Simulation summary

CdMnSe2 (R-3m) (-0.75% uniaxial strain along [0001]) was studied in DFT (PBE), where its atomic volume equals 21.8 Å3/atom.
Within DFT (PBEsol), rock-salt yttrium monoselenide is found to have an atomic volume of 23.0 Å3/atom. Measurements on it find a volume of 23.76 Å³/atom (diffraction).